formula & symmetry & system & measured & functional & remark & average volume per atom [Å³/atom] \\
\hline
GaBr2I & C2/m & at 4 GPa & - & rVV10 & - & 30.2 \\
tetragonal TiAl & #123 & - & - & PET-OMAD-S (machine-learned potential) & - & 16.3 \\
chalcostibite CuSbS$_2$ & #62 & -1.6% biaxial strain in the (001) plane & unstrained CuSbS2 (Pnma): volume = 20.70 Å³/atom (diffraction) & HSE06 & - & 20.6 \\
rhombohedral MnTiF$_6$ & #148 & - & - & r²SCAN+rVV10 & - & 12.8 \\
Hf2PtS6 & P-3m1 & -2% uniaxial strain along [11-20] & - & r²SCAN+D3(BJ) & - & 20.9 \\
antiperovskite La$_3$InO & #221 & at 0.5 GPa & - & MACE-MPA-0 (machine-learned potential) & - & 25.8 \\
SrRuO3 & I4/mcm & +2% uniaxial strain along [001] & unstrained SrRuO3 (Pnma): volume = 12.08 Å³/atom (diffraction) & PBEsol & - & 12.0 \\
La2PdZnAs2O2 & P-4m2 & -0.8% uniaxial strain along [100] & - & MACE-MPA-0 (machine-learned potential) & - & 18.4 \\
tetragonal Y$_2$Ag & #140 & - & - & PBEsol & - & 26.4 \\
monoclinic In$_3$GaTeSe$_3$ & #6 & - & - & r2SCAN & - & 28.2 \\
Mg4TeSe3 & Pm-3m & +2% biaxial strain in the (111) plane & - & PBEsol+D3(BJ)-ATM & - & 21.5 \\
monoclinic Ag$_2$SiS$_3$ & #9 & -1% uniaxial strain along [010] & - & r2SCAN & - & 21.1 \\
Ba2AgO2F & R-3m & - & - & PBEsol+D3 & - & 21.9 \\
tetragonal PdAuAgIn & #119 & -2.4% biaxial strain in the (100) plane & - & TM & - & 16.8 \\
Li2TiF6 & Fm-3m & - & Li2TiF6 (P42/mnm): volume = 10.64 Å³/atom (diffraction) & PET-MAD-S 1.6 (machine-learned potential) & - & 12.1 \\
monoclinic V$_3$C$_2$N & #12 & - & - & PBEsol & doubtful: it relaxed to a cell whose proportions differ from the given one's by over 8% & 8.6 \\
orthorhombic ordered Sr$_{0.75}$Ca$_{0.25}$Te & #65 & - & - & PBEsol+D3(BJ) & - & 33.5 \\
cubic ZnPd$_2$Cu & #225 & +1.6% biaxial strain in the (110) plane & - & CHGNet 0.3.0 (machine-learned potential) & - & 14.3 \\
tetragonal Ca$_3$PIBr$_2$ & #123 & - & - & optB88-vdW & - & 30.1 \\
hexagonal NaIBr$_2$ & #194 & - & - & HSE06 & - & 38.6 \\
orthorhombic Fe$_2$Pd$_4$CuPt & #65 & at 8 GPa & - & r2SCAN & - & 13.5 \\
rhombohedral CaHfN$_2$ & #166 & - & - & PBEsol & - & 12.8 \\
orthorhombic HfSi$_2$C$_3$ & #44 & - & - & mBEEF & - & 11.9 \\
rhombohedral BaSiF & #166 & - & - & SevenNet-l3i5 (machine-learned potential) & - & 23.6 \\
monoclinic Lu$_4$N$_2$Te$_2$Se & #12 & - & - & r2SCAN & - & 23.4 \\
TaNi5 & Cmmm & - & - & EAM (force field) & - & 11.6 \\
MgHgZnSe3 & P3m1 & - & - & BLYP & - & 28.7 \\
tetragonal In$_2$Sc$_2$Zr & #139 & - & - & r²SCAN+SOC & - & 23.5 \\
tetragonal Hf$_2$TiVN & #123 & - & - & SevenNet-0 (machine-learned potential) & - & 16.8 \\
orthorhombic CdZn$_3$S$_2$Se$_2$ & #38 & - & - & vdW-DF3-opt1 & - & 22.2 \\
monoclinic Ca$_2$MgN$_2$ & #9 & - & - & LDA & - & 15.6 \\
Sc3InAl2N6 & Pmmm & - & - & HSE06 & - & 10.6 \\